DFT results

AuPd2Sn2 [Pmma] was studied in PET-OMat-S (machine-learned potential), where its formation energy per atom equals -0.42 eV atom⁻¹. Within PBEsol, AuAg4CuSn4 [Pm] is found to have a formation energy per atom of 0.03 eV atom⁻¹. TiTcNiAl [F-43m] (on the lattice of TiTcPtAl) was studied in PET-OMat-S (machine-learned potential), where its polycrystalline shear modulus in the Voigt-Reuss-Hill approximation equals 70.34 GPa, its Young's modulus (Voigt–Reuss–Hill average) equals 178.9 GPa, its C11 equals 223.2 GPa, its C12 equals 83.97 GPa, its C44 equals 70.84 GPa and its ν (Hill average) equals 0.271. Nb2BiS6 [C2/m] was studied in PBEsol, where its lowest zone-center optical phonon frequency (negative if imaginary) equals -26.26 1/cm. Within HSE06, NaAs3O4I2 [Amm2] is found to have a maximum first-shell bond length around oxygen of 2.075 Å. Within PBEsol, AgIn5 [Cmmm] (+1.6% biaxial strain in the (100) plane, other dimensions held) is found to have an electronic DOS in a window of about ±0.2 eV centered on the Fermi energy of 0.436 states/eV per atom, an E_strain of 3.983 meV/atom and a half-trace of the in-plane stress tensor (compression negative) of 1.592 GPa. α-vanadium pentoxide was studied in PBEsol, where its average volume per atom equals 12.6 Å³/atom. Measurements on it find a volume of 12.80 Å³/atom (292 K, diffraction). Within revTPSS, SrPtH4 [Immm] (+3.38% shear strain between [001] and [100]) is found to have a m_h* (harmonic average over directions) of 0.477 m_0, an E_strain of 0.607 meV/atom and a τ_shear of 0.478 GPa. Within HSE03, BaLi4Sb2 [R-3m] (+4.5% shear strain between [0001] and [11-20]) is found to have a calculated E_gap of 0.79 eV. Within HSE06, In4SnS4 [Pa-3] is found to have a calculated lowest direct band-gap energy E_dir of 2.077 eV and a m_h* (harmonic average over directions) of 0.569 m_0. ordered Hf0.5Zr0.5SiO4 [P-42m] was studied in WC, where its calculated E_gap equals 2.11 eV. Within PBEsol, MgTiSi2O7 [C2] is found to have an average volume per atom of 10.8 Å³/atom.